Computed values

r2SCAN predicts that CrMnO3F2 (Cmcm) has a largest spin moment on one atom of 4.440 μB. PBE gives KFeBiTaO6 (P4mm) a formation energy of -1.59 eV/atom. PBE gives MgCuZn4O6 (P3m1) (-1.5% biaxial strain in the (0001) plane) a volume of 12.1 Å³/atom. PBE gives K2TaNbO6 (Fm-3m) a formation energy of -2.62 eV/atom. PBEsol gives TiCo2Ga (P4/mmm) a volume of 11.9 Å³/atom. Experimentally, TiCo2Ga (Fm-3m) has a volume of 12.50 Å³/atom (diffraction). GFN1-xTB (tight binding) gives WSSe (P-3m1) (+2.4% uniaxial strain along [1-100], other dimensions held) an energy relative to the unstrained cell of 5.852 meV/atom and a uniaxial stress, positive in tension of 4.223 GPa. PBE+D3(BJ) predicts that CuCl2 (R-3m) has a lattice constant a of 3.487 Å, a lattice constant c of 16.68 Å, a density of 3.815 g/cm³, a mean distance to the nearest neighbour of 2.420 Å and a shortest distance from Cu to another atom of 2.420 Å. Experimentally, CuCl2 (C2/m) has a density of 3.386 g/cm³ (anhydrous). optB86b-vdW predicts that tetragonal BaTiO3 (P4mm) (+1% uniaxial strain along [100], other dimensions held) (remark: doubtful) has a hole mass (harmonic mean over directions) of 1.238 m_e. LDA predicts that Cd2GaTaAs4 (Pmm2) has a formation energy of 0.04 eV/atom. LDA predicts that CoNi2Pt (P2/m) has a density of states within about 0.2 eV of the Fermi level of 1.403 states/eV per atom, a mean Fermi velocity of 2.570 10⁵ m/s, a spin polarisation near the Fermi level of -65.57 % and a largest spin moment on one atom of 1.639 μB. GLLB-SC predicts that BaSbCl (Cc) has a calculated band gap of 0.72 eV. PBE gives AgCuNiIn (F-43m) a lowest optical phonon at the zone centre (negative if imaginary) of 114.2 cm⁻¹. MACE-MPA-0 (machine-learned potential) gives Fe2Ni (I4/mmm) (+1.6% biaxial strain in the (001) plane, other dimensions held) an energy relative to the unstrained cell of 6.368 meV/atom and a mean in-plane stress, positive in tension of 5.316 GPa. PBE+U gives warwickite Fe2BO4 (Pnma) a net magnetic moment of 0.14 μB/atom. SevenNet-0 (machine-learned potential) predicts that CoSi (Fm-3m) has a formation energy of -0.10 eV/atom. Experiment gives CoSi (P213) a formation enthalpy of -100.4 kJ/mol, or -0.5203 eV/atom (298 K). LDA predicts that In3PAsSb (P3m1) (+1.5% shear strain between [1-100] and [0001]) has a calculated band gap of 0.00 eV.